Calculated properties

In experiments on CrSb (P63/mmc), the band gap is 0 eV (metallic, no gap). optB88-vdW gives NiAs-type CrSb in P63/mmc a computed electronic band gap of 0.00 eV.

GGA-PBEsol predicts that Al<sub>2</sub>InN<sub>3</sub> in Cm has a direction-averaged hole mass m<sub>h</sub> (harmonic mean) of 0.559 m₀.

SevenNet-l3i5+D3(BJ) (machine-learned potential) gives TaLi<sub>2</sub>OF<sub>5</sub> in P3<sub>1</sub> a wavenumber of the lowest-lying optical phonon at the Brillouin zone centre (negative if imaginary) of 60.60 1/cm.

PET-OMAD-S (machine-learned potential) predicts that ZnMg<sub>4</sub>O<sub>5</sub> in I4/m ((001) plane strained biaxially by +1%) has a V/N of 9.6 Å^3/atom.

GGA-PBE gives Pb<sub>3</sub>NiP<sub>4</sub> in I-42m ((100) plane strained biaxially by -1%) a density of states N(E) averaged over approximately E<sub>F</sub> ± 0.2 eV of 0.281 states/eV per atom, an E<sub>strain</sub> of 1.084 meV/atom and a mean in-plane stress σ<sub>∥</sub> (positive = tensile) of -0.659 GPa.

r²SCAN predicts that AlIn<sub>2</sub>As<sub>3</sub> in I-4m2 (uniaxial [110] strain of -3%) has an a of 4.173 Å, a c-axis length of 18.08 Å, a volumetric mass density of 5.082 g/cm³, a mean nearest-neighbor separation of 2.549 Å, a shortest Al–neighbor distance in the first coordination shell of 2.481 Å and a longest Al–neighbour distance in the first coordination sphere of 2.481 Å.

In the lab, NaPO3 (phase not stated) shows a formation enthalpy of -288.6 kcal/mol (298 K). MACE-MPA-0 (machine-learned potential) gives NaPO<sub>3</sub> (sodium metaphosphate) in R3m (remark: doubtful: it includes the strain energy of another functional's geometry) a heat of formation of -2.06 eV atom⁻¹.

GGA-PBEsol gives AlInSc<sub>2</sub>N<sub>4</sub> in Pmmm (biaxially strained by +1.5% in the (001) plane, cell otherwise fixed) a computed minimum direct band gap of 0.829 eV.

GW (G₀W₀@PBE) gives GeSiO<sub>4</sub> in Cmmm ((001) plane strained biaxially by -1%) a computed electronic band gap of 5.55 eV.

GGA-PBEsol predicts that ZnCdTe<sub>2</sub> in P3m1 has a V/N of 31.0 Å^3/atom.

PBE0@PBE gives ZnSiO<sub>3</sub> (zinc metasilicate) in Ibam (biaxially strained by +2% in the (100) plane, cell otherwise fixed) a computed minimum direct band gap of 6.164 eV.

EAM (force field) gives PtFeNi6 in Fm-3m (-0.75% biaxial strain in the (001) plane) an E<sub>strain</sub> of 0.716 meV/atom and a mean in-plane stress σ<sub>∥</sub> (positive = tensile) of -1.414 GPa.

Experiment gives V2O3 (R-3c) a volume of 9.91 Å³/atom (diffraction). GGA-PBE gives V<sub>2</sub>O<sub>3</sub> (vanadium sesquioxide) in Pnma a V/N of 9.4 Å^3/atom.

GGA-PBE gives HFeSe<sub>2</sub> in Pnnm ((001) plane strained biaxially by +2%) a V/N of 14.7 Å^3/atom.

In experiments on AlN (wurtzite, P63mc) at ambient pressure, a = 3.11, c = 4.97 Å and the density is 3.26 g/cm³ (300 K). GGA-PBEsol gives wurtzite AlN in P63mc (at 5 GPa) an a of 3.092 Å, a c-axis length of 4.944 Å, a volumetric mass density of 3.325 g/cm³, a mean nearest-neighbor separation of 1.878 Å, a shortest N–neighbor distance in the first coordination shell of 1.878 Å and a longest N–neighbour distance in the first coordination sphere of 1.890 Å.

rSCAN predicts that Ni<sub>6</sub>NbTa in Pmm2 ((100) plane strained biaxially by +1.5%) has a V/N of 12.2 Å^3/atom.

GGA-PBEsol gives Ga<sub>2</sub>Zn<sub>4</sub>O<sub>7</sub> in P6<sub>3</sub>/mmc (+1.5% axial strain along [11-20] at fixed cross-section) an E<sub>strain</sub> of 1.614 meV/atom and an applied uniaxial stress (σ > 0 for tension) of 3.405 GPa.

GGA-PBEsol gives rutile SnO2 in P42/mnm (+1% uniaxial strain along [001]) a wavenumber of the lowest-lying optical phonon at the Brillouin zone centre (negative if imaginary) of 105.6 1/cm.

PBE+D3(BJ) gives ReSTe in P-6m2 an a of 3.296 Å, a c-axis length of 12.72 Å, a volumetric mass density of 9.601 g/cm³ and a mean nearest-neighbor separation of 2.552 Å.

Experimentally, unstrained LiBr (Fm-3m) has a static permittivity of 13.25. GGA-PBEsol gives wurtzite lithium bromide in P6<sub>3</sub>mc (uniaxial [1-100] strain of -1.5%) a static dielectric constant κ of 4.8.

LDA predicts that CuSn2CdO4 in Pm has a volumetric mass density of 6.134 g/cm³, a mean nearest-neighbor separation of 2.022 Å, an a of 4.918 Å, a cell parameter along the b axis of 3.826 Å, a c-axis length of 7.237 Å and a β (conventional cell) of 108.4 deg.

PET-OMat-S (machine-learned potential) gives MoCrN<sub>2</sub> in P3m1 a wavenumber of the lowest-lying optical phonon at the Brillouin zone centre (negative if imaginary) of 105.2 1/cm.

EAM (force field) predicts that NiFe<sub>2</sub> in P-3m1 has a V/N of 11.4 Å^3/atom.

GGA-PBE gives Pb<sub>5</sub>S<sub>3</sub>Te<sub>2</sub> in R-3m ((0001) plane strained biaxially by +0.8%) a V/N of 30.4 Å^3/atom.